We ran r2SCAN meta-GGA on Ir2CuAl6 in P-3m1 and found that its volume is 16.5 Å³/atom.
When V5RhSi2 in P-4m2 is calculated with MACE-MPA-0 (machine-learned potential), the volume is 12.9 Å³/atom.
When rutile SnO₂ is calculated with PET-MAD-S 1.6 (machine-learned potential), the volume is 12.1 Å³/atom. In the lab, SnO2 (P42/mnm) shows a volume of 11.92 Å³/atom (diffraction).
When Au₄Sn₃ in I4/mmm is calculated with r2SCAN meta-GGA, the volume is 22.3 Å³/atom.